r2SCAN, from the optical spectrum predicts that Ag16O5 (P-42m) has a plasma frequency of the conduction electrons of 1.82 eV.

PBEsol, from the optical spectrum predicts that Ba2BiPtO6 (Fm-3m) (wavelength: 633, thickness: 200) has a plasma frequency of the conduction electrons of 2.61 eV.

PBEsol, from the optical spectrum predicts that KNb3S6 (P21/m) (wavelength: 555, thickness: 200) has a plasma frequency of the conduction electrons of 2.14 eV.

PBEsol, from the optical spectrum predicts that MoSi (Pm-3m) (wavelength: 633, thickness: 10) has a plasma frequency of the conduction electrons of 7.97 eV.

r2SCAN, from the optical spectrum predicts that HfMnB4 (Cmmm) (wavelength: 633, thickness: 10) has a plasma frequency of the conduction electrons of 2.66 eV.

r2SCAN+rVV10, from the optical spectrum predicts that Li4RhH4 (I4/m) has a plasma frequency of the conduction electrons of 4.05 eV.

r2SCAN, from the optical spectrum predicts that Li3Ga (P63/mmc) has a plasma frequency of the conduction electrons of 5.78 eV.

PBEsol, from the optical spectrum gives half-Heusler MgPtSb (F-43m) (wavelength: 633, thickness: 10) a plasma frequency of the conduction electrons of 6.11 eV.

r2SCAN+rVV10, from the optical spectrum predicts that ZrI3 (zirconium triiodide) (P63/mcm) has a plasma frequency of the conduction electrons of 2.24 eV.

PBE, from the optical spectrum gives NiSbTe (P3m1) (wavelength: 633, thickness: 10) a plasma frequency of the conduction electrons of 5.40 eV.

r2SCAN, from the optical spectrum gives NiGa (P6/mmm) a plasma frequency of the conduction electrons of 5.60 eV.

r2SCAN, from the optical spectrum predicts that LiCaAg (Pnma) has a plasma frequency of the conduction electrons of 4.36 eV.

r2SCAN+rVV10, from the optical spectrum predicts that Ta2SbS4 (P-3m1) has a plasma frequency of the conduction electrons of 4.47 eV.

r2SCAN, from the optical spectrum predicts that BaAl2 (Fd-3m) has a plasma frequency of the conduction electrons of 4.88 eV.

r2SCAN+rVV10, from the optical spectrum gives Hf3Hg2B4 (P-6m2) a plasma frequency of the conduction electrons of 3.23 eV.

r2SCAN, from the optical spectrum predicts that KSrHg2 (Fm-3m) has a plasma frequency of the conduction electrons of 5.39 eV.

r2SCAN+rVV10, from the optical spectrum gives Li2PdPt (Pnma) (wavelength: 633, thickness: 10) a plasma frequency of the conduction electrons of 6.66 eV.

r2SCAN, from the optical spectrum predicts that Pd3Se8 (R-3) has a plasma frequency of the conduction electrons of 2.87 eV.

r2SCAN, from the optical spectrum predicts that CaMgHg (Pnma) has a plasma frequency of the conduction electrons of 4.24 eV.

r2SCAN, from the optical spectrum gives CaPd2Zn2 (I4/mmm) a plasma frequency of the conduction electrons of 5.31 eV.

PBEsol, from the optical spectrum gives NiAs-type PtSb (P63/mmc) (wavelength: 1064, thickness: 10) a plasma frequency of the conduction electrons of 6.54 eV.

PBEsol, from the optical spectrum gives Cs4C29 (P2/m) (wavelength: 633, thickness: 10) a plasma frequency of the conduction electrons of 2.71 eV.

r2SCAN, from the optical spectrum gives Y2AsS (R-3m) a plasma frequency of the conduction electrons of 5.00 eV.

r2SCAN, from the optical spectrum predicts that BaGe (barium monogermanide) (Cmcm) has a plasma frequency of the conduction electrons of 1.84 eV.

PBEsol, from the optical spectrum predicts that MgPtAs (F-43m) (wavelength: 633, thickness: 10) has a plasma frequency of the conduction electrons of 5.83 eV.

r2SCAN, from the optical spectrum predicts that cubic ReO3 (Pm-3m) (wavelength: 633, thickness: 10) has a plasma frequency of the conduction electrons of 5.88 eV. In experiments on it, the plasma energy is 5.5 eV.

r2SCAN, from the optical spectrum predicts that BaSr (Pm-3m) has a plasma frequency of the conduction electrons of 2.33 eV.

r2SCAN, from the optical spectrum predicts that LiMgCd2 (I4/mmm) (wavelength: 220, thickness: 10) has a plasma frequency of the conduction electrons of 7.63 eV.

PBE, from the optical spectrum predicts that Cu5Sn (R32) (wavelength: 633, thickness: 10) has a plasma frequency of the conduction electrons of 6.62 eV.

r2SCAN+rVV10, from the optical spectrum predicts that Hg4NbCl6 (P-31m) has a plasma frequency of the conduction electrons of 4.82 eV.

r2SCAN, from the optical spectrum predicts that Li3AlGe (R3m) (wavelength: 200, thickness: 10) has a plasma frequency of the conduction electrons of 3.51 eV.

PBEsol, from the optical spectrum gives CaLu3Pd4 (Im-3m) (wavelength: 633, thickness: 10) a plasma frequency of the conduction electrons of 6.15 eV.